compound, space group, functional, volume per atom [Å³/atom], lab value
beryllium ferrite, "Pnma, no. 62", r²SCAN, 9.3, -
LiAcSb2, P4/nmm, r²SCAN, 28.9, -
ordered Cs0.5Li0.5Cl, "P4/nmm, no. 129", HSE06, 29.0, -
BaSbCl, "Pnma, no. 62", PBE, 36.8, -
TcCdBr6, "P312, no. 149", r²SCAN+rVV10, 29.8, -
Pb2Pt, "I4/mcm, no. 140", r²SCAN+rVV10, 23.4, -
AgNa2SbS4, "I-4, no. 82", r²SCAN, 26.8, -
MgLuRbSe3, "Cmcm, no. 63", r²SCAN+rVV10, 28.4, -
rubidium monoxide, "Cmcm, no. 63", r²SCAN, 24.8, Rb2O (Fm-3m): volume = 25.52 Å³/atom (diffraction)
chromium ditelluride, "Pa-3, no. 205", r²SCAN, 25.1, -
cesium hexafluoroiodate(V), "Cmcm, no. 63", PBE, 37.5, -
Co3Sc2F15, C2/m, PBEsol, 15.0, -
Be2MgCl6, "Fdd2, no. 43", PBE, 29.1, -
yttrium cobaltite, "Pnma, no. 62", r²SCAN, 10.2, -
Y2LuP3, "P-3m1, no. 164", PBE, 22.2, -
LuRa2SbO6, "Fm-3m, no. 225", r²SCAN, 15.1, -
VSrKS4, "P21, no. 4", PBE, 27.9, -
WZrBaN4, "I-4, no. 82", r²SCAN, 20.4, -
HgCsSb, "P-6m2, no. 187", r²SCAN+rVV10, 39.4, -
spinel cobalt orthogermanate, -, r²SCAN+U+rVV10, 10.3, -
AlLiK2F6, "P4/mmm, no. 123", r²SCAN, 12.2, AlLiK2F6 (Fm-3m): volume = 12.06 Å³/atom (diffraction)
Fe2BiCsO5, "P2/c, no. 13", PBE+U, 16.3, -
NaLaOs4P4, Cmmm, r²SCAN+rVV10, 17.1, -
Ir2FeNaO8, "C2/c, no. 15", r²SCAN+U, 11.2, -